First-principles data

formula & space group & case & measured & theory & remark & result \\
\hline
BaCaHfZrO6 & #47 & - & - & PBE0 & - & calculated smallest direct gap 5.818 eV \\
NbW5 & #65 & - & - & PBEsol & - & longest distance from W to its first shell of neighbours 3.216 Å \\
Ga7AlP3As5 & Pm & +2% biaxial strain in the (001) plane & - & PBE & - & mean electron effective mass 0.06 electron masses \\
FeB-type lanthanum monosilicide & - & external pressure of 4 GPa & - & PBEsol & - & longest distance from La to its first shell of neighbours 3.214 Å; change in volume -4.864 % \\
CuAu-I ordered GaInAs2 & #115 & -0.5% equibiaxial strain in (001) & - & LDA & - & energy relative to the unstrained cell 0.399 meV/atom; mean in-plane stress, positive in tension -0.485 GPa \\
TaSiC2 & P63mc & at 9 GPa & - & PBEsol & - & density of states at the Fermi level 0.359 states/eV per atom \\
PtPdSi & #216 & +1.5% equibiaxial strain in (001) & - & PET-MAD-S 1.6 (machine-learned potential) & - & volume 15.5 Å³ per atom \\
alpha-quartz GeO2 & P3221 & - & C44 38.6 GPa (single crystal, Brillouin scattering), longitudinal speed of sound 4.1 km/s (α-quartz, polycrystal), transverse speed of sound 2.55 km/s (α-quartz, polycrystal); GeO2 (amorphous): Poisson's ratio 0.214 (glass); GeO2 (tetragonal, P42/mnm): Debye temperature 870 K & rigid-ion Morse (force field) & - & elastic constant C44 19.82 GPa; Poisson's ratio (Hill average) -0.124; longitudinal speed of sound in a polycrystal 3.331 km/s; transverse speed of sound in a polycrystal 2.482 km/s; elastic Debye temperature 311.3 K \\
PbZrO3 & P4mm & - & PbZrO3 (Pbam): volume 14.27 Å³/atom (100 K, diffraction) & PBE & - & volume 14.9 Å³ per atom \\
Li6FeB4O10 & #2 & - & - & PBE+U & - & formation energy -2.58 eV per atom \\
TiClF & P63/mmc & - & - & LDA & - & volume 18.2 Å³ per atom \\
H-lanthanum orthoborate & - & uniaxial ε_[001] = +2%, ε_⊥ = 0 & - & PBE & without LO-TO splitting & highest zone-center phonon frequency 1226 cm⁻¹ \\
Mn3Sn & #194 & ISPIN = 1 & - & revTPSS & - & density of states within about 0.2 eV of the Fermi level 2.410 states/eV per atom; energy relative to the ferromagnetic start 343.1 meV per Mn atom \\
LiBiTi2O6 & #146 & -2% equibiaxial strain in (0001) & - & r2SCAN+SOC & - & energy relative to the unstrained cell 8.003 meV/atom; mean in-plane stress, positive in tension -5.723 GPa \\
indium metal & #139 & external pressure of 1 GPa & In (I4/mmm) at ambient pressure: volume 26.02 Å³/atom (diffraction) & PET-OMAD-S (machine-learned potential) & doubtful: it relaxed to a cell whose proportions differ from the given one's by over 8% & volume 25.0 Å³ per atom \\
Hf2Se3Te & #164 & - & - & r2SCAN+D3(BJ) & - & density 7.590 g/cm³; mean distance to the nearest neighbour 2.715 Å; lattice constant a 3.784 Å; lattice constant c 25.47 Å; mean distance from the Hf site to its 6 nearest neighbours 2.716 Å \\
3R-WS2 & R3m & +2% uniaxial strain along [0001] & WS2 (single layer, P63/mmc): hole mass 0.4 m_e (monolayer, film, 110 K, ARPES) & GFN1-xTB (tight binding) & - & hole mass (harmonic mean over directions) 0.683 m_e; energy relative to the unstrained cell 1.397 meV/atom; uniaxial stress, positive in tension 1.231 GPa \\
NaLaAg10 & #191 & - & - & PET-OMat-S (machine-learned potential) & without LO-TO splitting & highest zone-center phonon frequency 208 cm⁻¹ \\
VSnSe4 & - & atomically thin sheet, uniaxially strained in-plane by -2%, normal to a shortest lattice vector & - & PBE & - & density of states within about 0.2 eV of the Fermi level 0.485 states/eV per atom \\
Zn6SeSTe4 & #21 & - & - & MS2 & - & mean electron effective mass 0.12 electron masses \\
indium oxide bromide & #59 & uniaxial ε_[010] = +4.5%, ε_⊥ = 0 & - & HSE06@PBE & - & calculated band gap 2.85 eV \\
MgSnO2 & #99 & - & - & rev-vdW-DF2 & - & lattice constant a 3.930 Å; lattice constant c 13.64 Å; density 4.139 g/cm³; mean distance to the nearest neighbour 2.102 Å \\
NbWMoS6 & #8 & +1% equibiaxial strain in (100) & - & PBE+D3(BJ) & - & longest distance from W to its first shell of neighbours 2.422 Å; strain normal to the (100) plane -0.848 % \\
Sc5GaN6 & #12 & - & - & r²SCAN & - & hole mass (harmonic mean over directions) 0.373 m_e \\